Calculated properties

Q: What does PBEsol give for Ga4Al3PAs6 (R3m, rhombohedral) (+3% uniaxial strain along [0001], other dimensions held) (remark: without LO-TO splitting)?
A: The highest zone-center phonon frequency is 391 cm-1.

Task: estimate the HSE06 result for Ca2Pd3Au (R-3m, rhombohedral).
Answer: volume 19.7 Å³/atom

Q: What does HSE06 give for V5TaIr2 (P-4m2, tetragonal)?
A: The density of states within about 0.2 eV of the Fermi level is 0.343 states/eV per atom.

Q: What does HSE06+D3(BJ) give for LaSc2F3At6 (Cm, monoclinic) (remark: without LO-TO splitting)?
A: The highest zone-center phonon frequency is 299 cm-1.

Q: What does optPBE-vdW give for hexagonal Laves phase Be2W?
A: The density of states within about 0.4 eV of the Fermi level is 0.246 states/eV per atom.

Task: estimate the r²SCAN result for W2MoGeC4 (P3m1, trigonal) (-0.5% biaxial strain in the (11-20) plane).
Answer: lattice constant a 3.167 Å, lattice constant c 11.47 Å, density 9.685 g/cm³, mean distance to the nearest neighbour 1.986 Å, shortest distance from C to its first shell of neighbours 1.941 Å and longest distance from C to its first shell of neighbours 2.088 Å

Q: What does HSE06 give for CaMgZn2Al (I-4m2, tetragonal) (-0.75% biaxial strain in the (001) plane)?
A: The lowest optical phonon at the zone centre (negative if imaginary) is 105.6 cm⁻¹.

Q: What does r²SCAN give for Rb2NaLi3H6 (C2, monoclinic)?
A: The formation energy is -0.33 eV/atom.

Task: estimate the HSE06 result for Hf3SiO8 (P-43m, cubic) (on the lattice of Hf3GeO8).
Answer: calculated band gap 5.92 eV

Q: What does LDA give for ZrPt4Sn (F-43m, cubic)?
A: The formation energy is -0.55 eV/atom.

Q: What does r²SCAN give for Ra2Be4AsP3 (Amm2, orthorhombic)?
A: The hole mass (harmonic mean over directions) is 0.254 m_e, the highest zone-centre vibration of the computed cell is 557.8 cm⁻¹ and the energy of mixing from RaBe2P2 and RaBe2As2 in the I4/mmm structure is 1.962 meV/atom.

Q: What does DD-PBE0 give for La3YO6 (P3m1, trigonal)?
A: The calculated smallest direct gap is 6.083 eV.

Q: What does r²SCAN give for SnSi3Ge6 (Cm, monoclinic) (+2.25% shear strain between [010] and [100]) (remark: without LO-TO splitting)?
A: The highest zone-center phonon frequency is 400 cm-1.

Q: What does r²SCAN give for AuAg (P4/nmm, tetragonal)?
A: The phonon-limited resistivity at 300 K is 2.9 μΩ cm.

Q: What does HSE06 give for V2Sn (I4/mmm, tetragonal)?
A: The density of states within about 0.2 eV of the Fermi level is 0.440 states/eV per atom and the mean Fermi velocity is 4.815 10⁵ m/s.

Q: What does PBEsol give for Rb5K3S4 (Pm, monoclinic) (remark: without LO-TO splitting)?
A: The highest zone-center phonon frequency is 195 cm-1.

Q: What does PBEsol give for CuAl5 (C2/m, monoclinic)?
A: The phonon-limited resistivity at 300 K is 5.7 μΩ cm.

Task: estimate the r²SCAN result for LaGaF6 (R-3, rhombohedral).
Answer: birefringence (extraordinary less ordinary index) 0.000

Task: estimate the r2SCAN-L result for TaRu2Ag (I-4m2, tetragonal).
Answer: formation energy 0.18 eV/atom

In experiments on unstrained RuAl (Pm-3m), the resistivity is 14.3 μΩ cm (polycrystal, 300 K, van der Pauw).
Task: estimate the PBEsol result for B2 RuAl (Pm-3m) (-4.5% uniaxial strain along [111], other dimensions held).
Answer: lowest optical phonon at the zone centre (negative if imaginary) 326.5 cm⁻¹, resistivity from phonons at 300 K (in the basal plane) 6.063 μΩ cm, resistivity from phonons at 300 K (along c) 5.687 μΩ cm, electron-phonon coupling constant λ 0.348 and electrons' mean free path at 300 K 9.754 nm

Q: What does PBEsol give for CsHS (P2_1/m, monoclinic) (-1% biaxial strain in the (010) plane)?
A: The energy relative to the unstrained cell is 0.354 meV/atom and the mean in-plane stress, positive in tension is -0.198 GPa.

Task: estimate the HSE06 result for SrCaS2 (R-3m, rhombohedral) (+1% biaxial strain in the (10-10) plane).
Answer: calculated band gap 3.41 eV

Task: estimate the PBEsol+D3 result for wurtzite CdSe (P63mc) (+2% biaxial strain in the (10-10) plane).
Answer: energy relative to the unstrained cell 4.339 meV/atom and mean in-plane stress, positive in tension 1.347 GPa

Q: What does optB88-vdW give for CdI2-type SnSe2 (+4.5% shear strain between [11-20] and [1-100])?
A: The lowest optical phonon at the zone centre (negative if imaginary) is 115.4 cm⁻¹.